Calculated properties

Crystal	Space group	System	Theory	Result	lab value
MnFeCo<sub>4</sub>Ni<sub>2</sub>	#156	-	DFT-LDA	electronic density of states near the Fermi level (within about 0.2 eV) 1.301 states/eV per atom; spin polarization ratio near the Fermi energy -17.93 %; highest spin moment of any atom 1.983 μ_B	-
TiSnTaS<sub>6</sub>	-	atomically thin sheet, biaxial in-plane strain ε = +3.6%	DFT-LDA	computed energy gap 0.0 eV	-
HfZrCN	#156	uniaxially strained by -2.4% along [1-100]	DFT (r2SCAN)	electronic density of states near the Fermi level (within about 0.2 eV) 0.283 states/eV per atom; Fermi-surface average of v<sub>F</sub> 5.605 10⁵ m/s; E(ε) − E(0) 9.647 meV/atom; uniaxial stress σ (positive in tension) -10.39 GPa	-
WAl5	P6322	+0.8% uniaxial strain along [0001]	DFT-LDA	electronic density of states near the Fermi level (within about 0.4 eV) 0.181 states/eV per atom; E(ε) − E(0) 0.837 meV/atom; uniaxial stress σ (positive in tension) 2.156 GPa	-
ZrMoN<sub>2</sub>	#164	-	DFT (PBE)	lattice parameter a 2.970 Å; c-axis lattice parameter 5.848 Å; ρ 7.997 g/cm^3; mean NN distance 2.229 Å	-
Nd<sub>2</sub>CuO<sub>4</sub>	#139	-	hybrid DFT (HSE06)	computed energy gap 0.0 eV	-
CuSnO3	R32	-	SevenNet-l3i5 (machine-learned potential)	average volume per atom 12 Å³/atom	-
GaAlO<sub>3</sub>	#148	-	rSCAN	computed lowest direct bandgap 4.554 eV	GaAlO3 (alloy, R-3c): band gap 6.45 eV (film, XPS energy-loss onset)